Simulation summary

| Formula | Symmetry | Case | Functional | Remark | Result | experiment |
|---|---|---|---|---|---|---|
| Dy3Fe2Si3 | Cmcm | - | PBE | - | unit-cell edge length a 4.080 Å; b 10.52 Å; lattice constant c 13.59 Å | - |
| FeGa10Y3 | Pmmm | - | PBE | - | maximum atom-resolved spin moment 1.420 μ_B | - |
| ZrSe2 | P-3m1 | +1% uniaxial strain along [1-100] | PBE+D3(BJ) | - | softest optical mode frequency at q = 0 (negative if unstable) 100.5 cm-1 | - |
| CdO2Pb | Pmma | - | PBE+D3 | doubtful | density of states N(E) averaged over approximately E_F ± 0.2 eV 0.060 states/eV per atom | - |
| ClMg2P | R3m | - | PBE+D3(BJ) | - | Hill-averaged shear modulus G_H 11.74 GPa; E_VRH 31.65 GPa; C11 76.97 GPa; C12 45.84 GPa; C13 19.16 GPa | - |
| As2TaW | Pmm2 | -2.4% biaxial strain parallel to (100) | PBEsol | - | atomic volume 16 Å³ per atom | - |
| CGe3 | P63mc | - | PET-OMat-S (machine-learned potential) | - | softest optical mode frequency at q = 0 (negative if unstable) 55.78 cm-1 | - |
| 2H-tungsten diselenide | P63/mmc | -1% biaxial strain parallel to (0001) | PBE+D3(BJ) | - | m_h* (harmonic average over directions) 0.885 mₑ; strain energy 3.048 meV atom⁻¹; mean in-plane stress (negative in compression) -2.426 GPa | WSe2 (monolayer, P63/mmc): hole mass 0.45 m_e (monolayer, temperature dependence of Shubnikov-de Haas oscillation amplitude) |
| O4TiV | Cmmm | - | PBE | - | unit-cell edge length a 6.516 Å; b 6.576 Å; lattice constant c 2.903 Å; density 4.347 g/cm^3; mean NN distance 1.935 Å; distance from oxygen to the closest atom in its first coordination shell 1.926 Å | - |
| cubic perovskite cesium cadmium bromide | Pm-3m | - | PBEsol | - | Poisson's ratio (Hill) 0.301; polycrystalline P-wave velocity 3.119 km/s; polycrystalline transverse sound velocity 1.663 km/s; Debye temperature from elastic constants 172.3 K | - |
| CdF8Mg3 | C2/m | - | LAK | doubtful: it includes the strain energy of another functional's geometry | formation enthalpy -3.6 eV/atom | - |
| AlBi2Ga3P2 | Amm2 | - | MACE-MPA-0 (machine-learned potential) | doubtful: it relaxed to a cell whose proportions differ from the given one's by over 8% | bulk modulus 55 GPa | - |